Formula	Symmetry	System	Functional	Remark	Result	experiment
chalcopyrite CuInS2	I-42d	-	DFT-PBEsol	-	elastic modulus C44 38.69 GPa; polycrystalline Poisson's ratio ν (Hill average) 0.343; isotropic aggregate VP 4.787 km/s; speed of sound (shear waves, polycrystal) 2.341 km/s; Debye temperature (elastic) 284.8 K	Debye temperature = 273 K (chalcopyrite, low-temperature limit, T to 0 K)
In6AlAs6Sb	R3m, rhombohedral	-	MACE-MPA-0 (machine-learned potential)	-	elastic modulus C44 17.28 GPa; polycrystalline Poisson's ratio ν (Hill average) 0.324; empirical Vickers hardness estimate 3.028 GPa; isotropic aggregate VP 3.863 km/s; speed of sound (shear waves, polycrystal) 1.971 km/s; Debye temperature (elastic) 212.6 K	-
BaSr2Ca3	P4/mmm, tetragonal	-	PET-MAD-S 1.6 (machine-learned potential)	-	elastic modulus C44 14.82 GPa; polycrystalline Poisson's ratio ν (Hill average) 0.308	-
Lu2In3Ga3N8	P3m1, trigonal	-	PET-MAD-S 1.6 (machine-learned potential)	-	elastic modulus C44 42.81 GPa; polycrystalline Poisson's ratio ν (Hill average) 0.334; isotropic aggregate VP 5.454 km/s; speed of sound (shear waves, polycrystal) 2.726 km/s; Debye temperature (elastic) 375.9 K	-
Ti3C2As	P63/mmc, hexagonal	-	PET-OMat-S (machine-learned potential)	-	elastic modulus C44 136.4 GPa; polycrystalline Poisson's ratio ν (Hill average) 0.252; isotropic aggregate VP 7.844 km/s; speed of sound (shear waves, polycrystal) 4.520 km/s; Debye temperature (elastic) 647.5 K	-
ScZnAlO4	R3m, rhombohedral	-	rigid-ion Morse (force field)	-	elastic modulus C44 78.02 GPa; polycrystalline Poisson's ratio ν (Hill average) 0.340; isotropic aggregate VP 8.143 km/s; speed of sound (shear waves, polycrystal) 4.008 km/s; Debye temperature (elastic) 609.0 K	-
RbLaSTe	R3m, rhombohedral	-	PET-MAD-S 1.6 (machine-learned potential)	-	elastic modulus C44 19.66 GPa; polycrystalline Poisson's ratio ν (Hill average) 0.246; isotropic aggregate VP 3.587 km/s; speed of sound (shear waves, polycrystal) 2.081 km/s; Debye temperature (elastic) 209.5 K	-
In2Bi2Se5	P-3m1	-	SevenNet-0+D3(BJ) (machine-learned potential)	-	elastic modulus C44 16.81 GPa; polycrystalline Poisson's ratio ν (Hill average) 0.368	-
Sc2InN	R-3m, rhombohedral	-	SevenNet-0 (machine-learned potential)	-	elastic modulus C44 37.07 GPa; polycrystalline Poisson's ratio ν (Hill average) 0.352; isotropic aggregate VP 6.091 km/s; speed of sound (shear waves, polycrystal) 2.912 km/s; Debye temperature (elastic) 376.8 K	-
tetragonal HfO2	-	at a pressure of 5 GPa	PET-OMAD-S (machine-learned potential)	-	elastic modulus C44 47.97 GPa; polycrystalline Poisson's ratio ν (Hill average) 0.311; isotropic aggregate VP 5.560 km/s; speed of sound (shear waves, polycrystal) 2.911 km/s; Debye temperature (elastic) 441.5 K	HfO2 (P21/c) at ambient pressure: Debye temperature = 484 K (polycrystal, from elastic constants, from sonic-resonance elastic moduli); HfO2 (phase not stated) at ambient pressure: Poisson's ratio = 0.2
SbRuF6	R-3, rhombohedral	-	PET-OMat-S (machine-learned potential)	-	elastic modulus C44 28.14 GPa; polycrystalline Poisson's ratio ν (Hill average) 0.154; isotropic aggregate VP 2.941 km/s; speed of sound (shear waves, polycrystal) 1.881 km/s; Debye temperature (elastic) 243.3 K	-
In2GaAlSb4	I-4, tetragonal	-	PET-OMat-S+D3(BJ) (machine-learned potential)	-	elastic modulus C44 29.79 GPa; maximum phonon frequency at Γ (simulation cell) 308.1 cm^-1; polycrystalline Poisson's ratio ν (Hill average) 0.291; empirical Vickers hardness estimate 3.386 GPa; isotropic aggregate VP 3.785 km/s; speed of sound (shear waves, polycrystal) 2.056 km/s	-
MgHgO2	R-3m, rhombohedral	-	MACE-MPA-0 (machine-learned potential)	-	elastic modulus C44 8.02 GPa; polycrystalline Poisson's ratio ν (Hill average) 0.347	-
MgZrCuZn	F-43m, cubic	-	HISS	-	elastic modulus C44 75.55 GPa; polycrystalline Poisson's ratio ν (Hill average) 0.253; isotropic aggregate VP 5.348 km/s; speed of sound (shear waves, polycrystal) 3.074 km/s; Debye temperature (elastic) 396.5 K	-
GaAl5N5Sb	R3, rhombohedral	-	PET-OMAD-S (machine-learned potential)	-	elastic modulus C44 59.51 GPa; polycrystalline Poisson's ratio ν (Hill average) 0.277; isotropic aggregate VP 7.453 km/s; speed of sound (shear waves, polycrystal) 4.140 km/s; Debye temperature (elastic) 585.7 K	-
SrCaO2	R-3m, rhombohedral	-	PET-OMat-S (machine-learned potential)	-	elastic modulus C44 62.57 GPa; polycrystalline Poisson's ratio ν (Hill average) 0.228; isotropic aggregate VP 6.437 km/s; speed of sound (shear waves, polycrystal) 3.820 km/s; Debye temperature (elastic) 501.2 K	-
LiSr2PO	P4/mmm, tetragonal	-	SevenNet-0+D3(BJ) (machine-learned potential)	-	elastic modulus C44 27.51 GPa; polycrystalline Poisson's ratio ν (Hill average) 0.285; isotropic aggregate VP 5.129 km/s; speed of sound (shear waves, polycrystal) 2.811 km/s; Debye temperature (elastic) 342.3 K	-
SrCo2In2	I4/mmm, tetragonal	-	DFT-HSE06	doubtful: the cell is unstable against strain in DFT	elastic modulus C44 13.84 GPa; polycrystalline Poisson's ratio ν (Hill average) 0.314; isotropic aggregate VP 3.893 km/s; speed of sound (shear waves, polycrystal) 2.026 km/s; Debye temperature (elastic) 243.5 K	-
MgZrIrMn	F-43m, cubic	-	HISS	-	elastic modulus C44 99.00 GPa; largest single-site spin moment (m_max) 4.448 μB; polycrystalline Poisson's ratio ν (Hill average) 0.292	-
MgNbIrNi	F-43m	-	DFT-PBEsol	-	elastic modulus C44 93.93 GPa; directionally averaged bare plasma frequency 4.244 eV; mean ρ0 × λ over crystal directions 10.24 10⁻¹⁶ Ω m²; polycrystalline Poisson's ratio ν (Hill average) 0.388	-
TiCoAl5	P4/mmm	-	EAM (force field)	doubtful: it relaxed to a cell whose proportions differ from the given one's by over 8%	elastic modulus C44 25.57 GPa; polycrystalline Poisson's ratio ν (Hill average) 0.375; isotropic aggregate VP 5.641 km/s; speed of sound (shear waves, polycrystal) 2.526 km/s; Debye temperature (elastic) 328.4 K	-
InPbSb	P63mc, hexagonal	-	PET-MAD-S 1.6 (machine-learned potential)	-	elastic modulus C44 24.46 GPa; polycrystalline Poisson's ratio ν (Hill average) 0.277; isotropic aggregate VP 2.720 km/s; speed of sound (shear waves, polycrystal) 1.510 km/s; Debye temperature (elastic) 158.0 K	-
LaNiGe2Sn	I4mm, tetragonal	-	PET-OMat-S (machine-learned potential)	-	elastic modulus C44 22.76 GPa; polycrystalline Poisson's ratio ν (Hill average) 0.348; isotropic aggregate VP 3.955 km/s; speed of sound (shear waves, polycrystal) 1.909 km/s; Debye temperature (elastic) 231.8 K	-
Hg4SSeTe2	P-42m, tetragonal	-	Stillinger-Weber (force field)	-	elastic modulus C44 20.92 GPa; polycrystalline Poisson's ratio ν (Hill average) 0.348; isotropic aggregate VP 2.963 km/s; speed of sound (shear waves, polycrystal) 1.430 km/s; Debye temperature (elastic) 154.1 K	-